Computed values

Q: What does DFT (r2SCAN) give for TiSi2O6 in C2, monoclinic (remark: doubtful: it includes the strain energy of another functional's geometry)?
A: The energy of formation is -3.09 eV/atom.

Q: What does MACE-MPA-0 (machine-learned potential) give for TaNb3C4 in Pmmm, orthorhombic?
A: The volume is 11.4 Å³/atom.

Experimentally, Li2ZnSnSe4 (Pc) has a volume of 24.45 Å³/atom (296 K, diffraction).
Q: What does PET-MAD-S 1.6 (machine-learned potential) give for Li2ZnSnSe4 in I-4?
A: The volume is 24.8 Å³/atom.

Q: What does DFT (r2SCAN) give for Ge3Si in C2/m, monoclinic ((100) biaxial strain, ε = +1.6%)?
A: The calculated band gap is 0.31 eV.

Q: What does rVV10 give for Ge4S2TeSe in Pm?
A: The lattice constant a is 4.592 Å, the lattice constant b is 3.922 Å, the lattice constant c is 11.13 Å, the density is 4.652 g/cm³, the mean distance to the nearest neighbour is 2.537 Å and the β of the conventional cell is 91.04 °.

Q: What does DFT (PBEsol) give for zircon-type ScPO4 in I41/amd (+1% biaxial strain in the (001) plane, other dimensions held)?
A: The mean distance to the nearest neighbour is 1.654 Å, the shortest distance from P to its first shell of neighbours is 1.549 Å and the longest distance from P to its first shell of neighbours is 1.549 Å.

Task: estimate the SevenNet-l3i5 (machine-learned potential) result for Sr2HfLaO6 in Fm-3m, cubic.
Answer: volume 16.9 Å³/atom

Task: estimate the DFT (PBEsol) result for Ti2Nb3ZrN6 in P3m1, trigonal.
Answer: volume 10.3 Å³/atom

Q: What does DFT (PBE) give for EuAl2Si2 in P-3m1, trigonal (uniaxial [0001] strain of +1%) (remark: doubtful)?
A: The density of states within about 0.2 eV of the Fermi level is 0.619 states/eV per atom and the spin polarisation near the Fermi level is 77.11 %.

Q: What does DFT (PBE) give for Mn3Ge in Pm-3m, cubic?
A: The volume is 12.2 Å³/atom.

Q: What does DFT (PBEsol) give for Mn2TeSe in P3m1?
A: The density is 4.784 g/cm³, the mean distance to the nearest neighbour is 2.583 Å, the lattice constant a is 4.266 Å, the lattice constant c is 13.93 Å and the mean distance from the Te site to its 4 nearest neighbours is 2.691 Å.

Q: What does optB86b-vdW give for SnPtS2Te2 in P2/m, monoclinic ((001) biaxial strain, ε = -0.75%)?
A: The calculated band gap is 0.00 eV.

Task: estimate the DFT (PBE) result for PbRuO3Se in Amm2, orthorhombic.
Answer: net moment 0.21 μB/atom

Q: What does rev-vdW-DF2 give for NbWSe2Te2 in P-6m2, hexagonal (uniaxial [11-20] strain of -1.5%)?
A: The volume is 23.3 Å³/atom.

Task: estimate the DFT (PBE) result for InGaAs2 in P3m1, trigonal.
Answer: volume 26.9 Å³/atom

Q: What does MACE-MPA-0 (machine-learned potential) give for CaTaCo5Ni5 in Cmm2, orthorhombic?
A: The energy of formation is 0.07 eV/atom.

Q: What does HSE06@PBE give for alpha-MoCl3 in C2/m (-3.6% biaxial strain in the (001) plane, other dimensions held)?
A: The largest spin moment on one atom is 1.414 μB.

Q: What does GFN1-xTB (tight binding) give for TaTi4C5 in R-3m (-0.75% biaxial strain in the (0001) plane)?
A: The energy relative to the unstrained cell is 1.713 meV/atom and the mean in-plane stress, positive in tension is -4.094 GPa.

Task: estimate the PET-OMat-S (machine-learned potential) result for a nanosheet of HfTi2Se6 (uniaxial strain ε_yy = +1.2%, y in-plane and ⊥ shortest lattice vector).
Answer: energy relative to the unstrained cell 1.020 meV/atom and uniaxial stress, positive in tension 0.690 N/m

Task: estimate the DFT (PBEsol) result for ZrNbO4 in P4/mmm, tetragonal.
Answer: energy of formation -2.93 eV/atom

Task: estimate the PET-OMAD-S+D3(BJ) (machine-learned potential) result for WMo3S8 in P-6m2 (-0.75% uniaxial strain along [11-20]).
Answer: energy relative to the unstrained cell 0.645 meV/atom and uniaxial stress, positive in tension -1.717 GPa

Task: estimate the DFT (PBEsol) result for LaAgOS (lanthanum silver oxysulfide) in P3m1, trigonal (+3.6% [1-100] uniaxial strain, lateral dimensions fixed).
Answer: energy relative to the unstrained cell 10.77 meV/atom and uniaxial stress, positive in tension 4.486 GPa

Q: What does MACE-MPA-0 (machine-learned potential) give for LaBiAl2O6 in P4/nbm?
A: The volume is 11.2 Å³/atom.

Task: estimate the DFT (PBEsol) result for NbZrSi2O8 in I-4m2, tetragonal (uniaxial [001] strain of +3.6%).
Answer: volume 10.9 Å³/atom

Q: What does DFT (PBE) give for RuNiSi4 in R-3m?
A: The energy of formation is -0.32 eV/atom.

As measured, ZnS (F-43m) has a band gap of 3.68 eV (zinc blende, direct, bulk).
Q: What does DFT (PBE) give for zinc-blende ZnS in F-43m?
A: The calculated band gap is 2.01 eV.

Q: What does DFT-LDA give for Ni9Pt2Pd in P4/mmm?
A: The density of states within about 0.4 eV of the Fermi level is 1.491 states/eV per atom, the spin polarisation near the Fermi level is -51.40 % and the largest spin moment on one atom is 0.698 μB.

Task: estimate the DFT (PBEsol) result for Y3GaN4 in Pm-3m.
Answer: volume 13.5 Å³/atom

Task: estimate the GW (G0W0 from PBE) result for SiGe in Cm, monoclinic (remark: doubtful: the step to a band edge, which was taken from another method's bands, may not hold here).
Answer: calculated smallest direct gap 0.863 eV

Q: What does DFT (PBEsol) give for Fe3Co7 in Amm2, orthorhombic ((001) biaxial strain, ε = -1%)?
A: The density of states within about 0.2 eV of the Fermi level is 1.321 states/eV per atom, the largest spin moment on one atom is 2.271 μB and the mean in-plane stress, positive in tension is -3.328 GPa.

As measured, unstrained SiC (cubic, F-43m) has a smallest direct gap of 6.0 eV (300 K).
Task: estimate the DFT (r2SCAN) result for 15R-silicon carbide ((0001) biaxial strain, ε = +1%).
Answer: calculated smallest direct gap 3.667 eV

Task: estimate the hybrid DFT (HSE06) result for GeTiO4 in Cmmm, orthorhombic.
Answer: calculated smallest direct gap 2.861 eV